Calculated properties

r2SCAN run on trigonal ordered WS1.5Se0.5 (#156), P substitutional on S (site 1 of 3), x_P = 16.7% (remark: doubtful: the moment doesn't fit the electron count, so bands are partly filled on this k-mesh) finished: calculated gap between filled and empty levels = 0.000 eV
PET-OMAD-S (machine-learned potential) run on La2Sb (I4/mmm), Sn substituting for Sb, 1 in 10 finished: substitution energy = 0.75 eV
PBE run on tetragonal FeGa3 (#136), Cu substitutional on Fe, x_Cu = 12.5% finished: lattice constant a = 6.310 Å, lattice constant c = 6.573 Å, mean distance from the doped site to its 9 nearest neighbours = 2.548 Å, change in volume per atom = 0.801 %
HSE06 run on orthorhombic Cs2MnH3F3 (#42) finished: calculated band gap = 3.11 eV
r²SCAN+D3(BJ) run on antifluorite Li2Te, (311) facet, 11.8 Å thick film (remark: doubtful: it includes the strain energy of another functional's geometry) finished: surface energy = 0.72 J/m2
PBEsol run on La2SeO6 (C2/c) finished: mean distance from Se to its 4 nearest neighbours = 1.660 Å
PBEsol run on tetragonal LaAgOS (#129), (100) facet, 12.3 Å thick film finished: ionization energy = 3.94 eV
PBE run on α-V2O5 (#59) finished: calculated smallest direct gap = 2.029 eV; vs experiment: smallest direct gap = 2.3 eV (powder, diffuse reflectance)
SevenNet-l3i5 (machine-learned potential) run on cubic Ca4MgPb3Ge4 (#215) finished: energy of formation = -0.38 eV/atom
r2SCAN run on triclinic ordered In0.25Ga0.75P0.75Sb0.125As0.125 (#1) finished: volume = 22.8 Å³/atom
GFN1-xTB (tight binding) run on trigonal TiPtS2Se2 (#164), P substitutional on S, 1-in-8 replacement (remark: doubtful: it relaxed to a cell whose proportions differ from the given one's by over 8%) finished: density of states within about 0.4 eV of the Fermi level = 0.974 states/eV per atom
PBE run on zinc-blende InP, neutral In vacancy, 32 atoms per supercell (remark: doubtful: the moment doesn't fit the electron count, so bands are partly filled on this k-mesh) finished: calculated widest gap near the Fermi level = 0.366 eV, calculated gap between filled and empty levels = 0.000 eV; vs experiment: undoped InP (zinc blende, F-43m): band gap = 1.34 eV (300 K)
RPBE run on tetragonal MgAl2 (#139), neutral Al vacancy, 27 atoms per supercell finished: density of states within about 0.4 eV of the Fermi level = 0.438 states/eV per atom
PBE+D3(BJ) run on monoclinic ScBi2SbTe6 (#8), two-dimensional (2D) nanosheet, layer count 1 finished: hole mass (harmonic mean over directions) = 0.852 m_e
PBE run on orthorhombic Al3PAsSb (#44) finished: lattice constant a = 4.117 Å, lattice constant b = 4.119 Å, lattice constant c = 17.43 Å, density = 3.467 g/cm³, mean distance to the nearest neighbour = 2.489 Å, shortest distance between two atoms = 2.435 Å
r²SCAN+D3(BJ)-ATM run on Nb2MoN3 (Cmcm), (100) surface, 13.1 Å film finished: density of states within about 0.2 eV of the Fermi level = 0.429 states/eV per atom
PET-OMat-S (machine-learned potential) run on tetragonal CaMnCoP2 (#119), (100) facet, 7.6 Å thick film finished: surface energy = 1.49 J/m2
PBE run on Sn2SeTe (R-3m) finished: lattice constant a = 4.400 Å, lattice constant c = 21.62 Å
LDA run on orthorhombic Ge2N2O (#36), (010) facet, 5.8 Å thick film finished: electron affinity = 5.19 eV
r2SCAN run on cubic Rb (#229) finished: density of states within about 0.4 eV of the Fermi level = 0.846 states/eV per atom
MACE-MPA-0+D3(BJ) (machine-learned potential) run on trigonal ordered In0.5Ga0.5Se (#164), Ge substitutional on Ga, biaxial ε∥ = -1.2% on (0001), doping level 1/8 finished: substitution energy = 0.95 eV
PET-OMAD-S (machine-learned potential) run on GeSiCSn (R3m), (11-20) surface, 3.8 Å film finished: surface energy = 1.01 J/m2
PBE0@PBE run on scheelite-type NaO4I (#88), (001) facet, 5.9 Å thick film finished: calculated smallest direct gap = 5.395 eV
PBE run on LTO La2CuO4, neutral Cu vacancy, 28 atoms per supercell finished: mean outward shift of the defect site's first shell of neighbours = 0.096 Å, largest shift of a host atom = 0.167 Å